DFT results

According to HSE06@PBE, Cd6SeSTe4 [P3] has a calculated electronic band gap of 1.1 eV.
At the DFT-PBE level, Fe6CoPt [P4/mmm] ((001) biaxial strain, ε = +1%) shows a calculated electronic band gap of 0.0 eV.
At the DFT (LDA) level, ordered Cd0.5Zn0.5BrI [Pmm2] shows a calculated electronic band gap of 1.8 eV.
At the GW (G0W0@PBE) level, ordered MoSe1.5Te0.5 [P3m1] ((0001) biaxial strain, ε = +0.8%) shows a calculated electronic band gap of 0.9 eV. In the lab, MoSe1.5Te0.5 (alloy, P63/mmc) shows an optical gap of 1.42 eV (1 layer, photoluminescence peak).